First-principles data

crystal; space group; case; method; remark; result; lab value
cubic Laves phase HfZn2; -; -0.8% (001) biaxial strain; PBEsol; -; "D(E) averaged from about 0.2 eV below to about 0.2 eV above EF 1.118 states/eV per atom; orientationally averaged unscreened plasma frequency 3.891 eV; bare in-plane plasma frequency ωp,ab 3.763 eV; free-carrier plasma energy in the c direction 4.135 eV; direction-averaged resistivity scaling figure of merit (ρ0λ) 9.762 10⁻¹⁶ Ω m²; ρ0λ within the basal plane 10.53 10⁻¹⁶ Ω m²"; -
hexagonal InCu2Sb; P-6m2, #187; -; LDA (VWN); -; "D(E) averaged from about 0.2 eV below to about 0.2 eV above EF 0.302 states/eV per atom; mean carrier speed at the Fermi energy 10.07 10⁵ m/s"; -
tetragonal AlBP2; P-4m2, #115; -; PET-OMAD-S (machine-learned potential); -; "elastic stiffness coefficient c44 76.14 GPa; Voigt-Reuss-Hill Poisson ratio ν_VRH 0.269; empirically estimated Vickers hardness 9.161 GPa; longitudinal acoustic velocity (polycrystalline average) 8.525 km/s; transverse elastic wave velocity in the polycrystal 4.792 km/s; θD^el 634.4 K"; -
TaNb2CN2; P-6m2; -; PBEsol; -; "elastic stiffness coefficient c33 823.0 GPa; elastic stiffness coefficient c44 179.2 GPa; orientationally averaged unscreened plasma frequency 3.995 eV; bare in-plane plasma frequency ωp,ab 4.708 eV; direction-averaged resistivity scaling figure of merit (ρ0λ) 13.48 10⁻¹⁶ Ω m²; ρ0λ within the basal plane 10.08 10⁻¹⁶ Ω m²"; -
monoclinic ScAlN2; C2/m, #12; -; LDA; -; "directional harmonic mean hole mass ⟨1/mh*⟩⁻¹ 0.480 m_0; shear modulus (VRH average) 85.47 GPa; VRH Young's modulus 223.8 GPa; Γ-point frequency of the computational cell's topmost phonon branch 714.1 1/cm; Voigt-Reuss-Hill Poisson ratio ν_VRH 0.309; longitudinal acoustic velocity (polycrystalline average) 9.146 km/s"; -
A15 Mo3Ge; Pm-3n; -; PET-OMAD-S (machine-learned potential); -; "shear modulus (VRH average) 121.6 GPa; VRH Young's modulus 310.9 GPa; elastic stiffness coefficient c11 451.5 GPa; elastic stiffness coefficient c12 124.6 GPa; elastic stiffness coefficient c44 99.62 GPa; Voigt-Reuss-Hill Poisson ratio ν_VRH 0.278"; -
Pd; -; at 15 GPa; LDA; -; calculated band gap Eg 0.00 eV; Pd (Fm-3m) at ambient pressure: band gap 0 eV (a metal, no gap)
tetragonal Ti2TaRu3; P4/mmm, #123; -; PBE; doubtful; D(E) averaged from about 0.2 eV below to about 0.2 eV above EF 0.566 states/eV per atom; -
LuHgSn; F-43m; -; PET-OMAD-S (machine-learned potential); -; "longitudinal acoustic velocity (polycrystalline average) 2.589 km/s; transverse elastic wave velocity in the polycrystal 0.701 km/s; θD^el 80.39 K"; -
trigonal Zr2HfN3; P-3m1, #164; -; r2SCAN; -; "D(E) averaged from about 0.2 eV below to about 0.2 eV above EF 0.301 states/eV per atom; shear modulus (VRH average) 162.3 GPa; VRH Young's modulus 404.9 GPa; elastic stiffness coefficient c11 475.8 GPa; elastic stiffness coefficient c12 148.8 GPa; elastic stiffness coefficient c13 179.7 GPa"; -
MgCdTe2; R3m; -; PET-OMAD-S (machine-learned potential); -; "shear modulus (VRH average) 11.12 GPa; VRH Young's modulus 30.40 GPa; elastic stiffness coefficient c11 56.68 GPa; elastic stiffness coefficient c12 30.71 GPa; elastic stiffness coefficient c13 27.06 GPa; elastic stiffness coefficient c33 59.00 GPa"; -
pyrite-type RuS2; -; -; PET-OMat-S (machine-learned potential); -; "average lattice thermal conductivity at room temperature 29.48 W m⁻¹ K⁻¹; average lattice thermal conductivity of the isotopically pure crystal at room temperature 31.86 W m⁻¹ K⁻¹"; thermal conductivity 20 W/(m K) (polycrystal, 300 K)